Simulation summary

| crystal | symmetry | system | method | result | experiment |
|---|---|---|---|---|---|
| PbSiO4 | #216 | keeping the SnSiO4 lattice | HSE06 | calculated minimum direct band gap 3.943 eV | - |
| ordered SnSe0.5Te0.5 | - | free-standing 2D crystal, +1% equibiaxial in-plane strain | r²SCAN | calculated minimum direct band gap 1.233 eV | - |
| Tl2MgBr2Cl2 | I4/mmm | - | HSE06 | calculated minimum direct band gap 4.464 eV; reciprocal of the direction-averaged inverse hole effective mass 0.798 m_0 | - |
| PdS6Br2 | #2 | +0.5% axial strain in the [001] direction | SCAN | calculated minimum direct band gap 1.282 eV | - |
| tetragonal calcium titanium oxide perovskite | - | -2.25% axial strain in the [001] direction | GGA-PBEsol | calculated minimum direct band gap 2.310 eV | unstrained CaTiO3 (orthorhombic perovskite, Pnma): smallest direct gap = 3.5 eV (Gamma-Gamma, approximate) |
| Pt2TiS3Se3 | #146 | - | TASK | calculated minimum direct band gap 1.325 eV | - |
| silicon dioxide | #180 | -2.4% axial strain in the [0001] direction | PBEsol+D3(BJ) | calculated minimum direct band gap 5.965 eV | unstrained SiO2 (P42/mnm): optical gap = 8.75 eV (single crystal, 290 K, optical absorption threshold) |
| zinc tin trioxide | #155 | - | HSE06@PBE | calculated minimum direct band gap 3.058 eV | ZnSnO3 (R-3): band gap = 3.7 eV (powder, optical absorption) |
| NaGaCl3Br | P1 | - | DD-PBE0 | calculated minimum direct band gap 7.377 eV | - |
| ordered Mg0.25Hg0.75Se | #160 | - | r²SCAN0 | calculated minimum direct band gap 1.153 eV | - |
| InB3N4 | #38 | +1.5% biaxial strain in (010), no Poisson relaxation | mTASK | calculated minimum direct band gap 1.512 eV | - |
| AuYOTe | #67 | - | evGW0@PBEsol | calculated minimum direct band gap 0.736 eV | - |